DFT results

HSE06 run on ordered MgSn0.5Ge0.5N2 in I-4 finished: computed direct band gap = 2.96 eV, computed electronic band gap Eg with SOC included = 2.95 eV
r²SCAN+rVV10 run on Hg3Te2I2 in C2 finished: computed direct band gap = 1.23 eV [lab value: Hg3Te2I2 (monoclinic, C2/c): band gap = 2.1 eV]
HSE06 run on ordered Sn0.5Ge0.5Se in Cm finished: computed direct band gap = 0.50 eV
r²SCAN0 run on ZrO2 in C2/m finished: computed direct band gap = 7.55 eV, crystal density = 4.66 g cm⁻³ [lab value: ZrO2 (monoclinic, P21/c): smallest direct gap = 5.3 eV (electron energy loss spectroscopy); ZrO2 (phase not stated): density = 6.1 g/cm³ (ceramic, approximate value)]
HSE06 run on PbSnSb2Te2 in P3m1 finished: computed direct band gap = 0.54 eV
r2SCAN run on Zn2GeS4 in I-4 finished: computed direct band gap = 2.42 eV
HSE06 run on RbScO2 in P6_3/mmc finished: computed direct band gap = 5.59 eV, computed electronic band gap Eg with SOC included = 5.08 eV
HSE06 run on RbLiSi2Te3 in R3c finished: computed direct band gap = 2.01 eV, computed electronic band gap Eg with SOC included = 1.83 eV
r²SCAN0 run on K2HfO3 in Cmcm finished: computed direct band gap = 6.18 eV, crystal density = 4.80 g cm⁻³, decomposition energy (negative if stable) = 18 meV atom⁻¹
HSE06 run on CdZnInSbTe2 in Pmn2_1 finished: computed direct band gap = 1.07 eV
HSE06 run on stibiotantalite (TaSbO4) finished: computed direct band gap = 4.16 eV, computed electronic band gap Eg with SOC included = 4.08 eV [lab value: band gap = 3.7 eV (powder, diffuse reflectance)]
HSE06 run on BiBO3 in Cc finished: computed direct band gap = 4.83 eV, crystal density = 6.84 g cm⁻³, decomposition energy (negative if stable) = 8 meV atom⁻¹
HSE06 run on NaPd2Se3 in P-3m1 finished: computed direct band gap = 1.11 eV
HSE06 run on AlTaO4 in I41md finished: computed direct band gap = 4.31 eV
HSE06 run on PbAl9P9Te2S36 in P1 finished: computed direct band gap = 1.72 eV
HSE06+D3 run on ordered RbNaSnSbBr0.5Cl0.5 in R3m finished: computed direct band gap = 1.23 eV, decomposition energy (negative if stable) = 27 meV atom⁻¹
HSE06 run on BeCd2ZnAs8 in C222 finished: computed direct band gap = 1.53 eV
HSE06 run on ordered AgCu2TaTe0.5Se3.5 in Pm finished: computed direct band gap = 2.18 eV
HSE06 run on Sr2La3Nb3O14 in P2_1 finished: computed direct band gap = 4.56 eV